Calculated properties

We ran LDA on ScNbAs$_{2}$ (P-6m2) and found that its cell volume per atom is 18.2 Å^3/atom.

We ran PBEsol on TaVC2 (P4/mmm) and found that its cell volume per atom is 10.0 Å^3/atom.

When WNiSi$_{4}$ (R-3m) (external pressure of 2.5 GPa) is calculated with PBE, the cell volume per atom is 14.6 Å^3/atom.

We ran PBE+D3(BJ) on MoSSe (P-6m2) and found that its cell volume per atom is 18.5 Å^3/atom.

We ran GFN1-xTB (tight binding) on ordered GaAs$_{0.8}$Sb$_{0.2}$ (Imm2) ((010)-plane biaxial strain: +0.5%) and found that its cell volume per atom is 25.2 Å^3/atom.

We ran PBE on austenitic Ni$_{2}$MnGa and found that its cell volume per atom is 12.2 Å^3/atom.

When ordered In$_{0.5}$Ga$_{0.5}$Sb (Cm) (chemically ordered, Cm) is calculated with MACE-MPA-0 (machine-learned potential), the cell volume per atom is 32.9 Å^3/atom.

We ran SevenNet-0 (machine-learned potential) on ordered Co$_{2}$Si$_{0.25}$Ge$_{0.75}$ (P-6m2) and found that its cell volume per atom is 11.4 Å^3/atom.

When CrNbN2 (R-3m) (at 10 GPa) is calculated with PBEsol, the cell volume per atom is 9.1 Å^3/atom.

We ran rSCAN on β-Sn3N4 (P63/m) and found that its cell volume per atom is 16.6 Å^3/atom.

We ran PBEsol on cubic perovskite yttrium orthoaluminate (external pressure of 20 GPa) and found that its cell volume per atom is 9.1 Å^3/atom. In experiments on YAlO3 (P63/mmc) at ambient pressure, the volume is 12.34 Å³/atom (diffraction).

When ordered Ba$_{0.5}$Sr$_{0.5}$HfO$_{3}$ (P4/mmm) (external pressure of 6 GPa) is calculated with r²SCAN, the cell volume per atom is 13.7 Å^3/atom.

We ran PBEsol on cubic Laves phase CaPd$_{2}$ and found that its cell volume per atom is 18.3 Å^3/atom.

When ordered In$_{0.5}$Ga$_{0.25}$Al$_{0.25}$As (Pm) ((100)-plane biaxial strain: +3%) is calculated with PBE, the cell volume per atom is 27.8 Å^3/atom.

We ran SevenNet-l3i5 (machine-learned potential) on silver niobium oxide (AgNbO$_{3}$) (Pm-3m) and found that its cell volume per atom is 13.0 Å^3/atom. Measurements on AgNbO3 (Pbcm) find a volume of 12.15 Å³/atom (292 K, diffraction).

When CPb$_{3}$ (P-4m2) ((001)-plane biaxial strain: +3%) is calculated with PBEsol, the cell volume per atom is 27.8 Å^3/atom.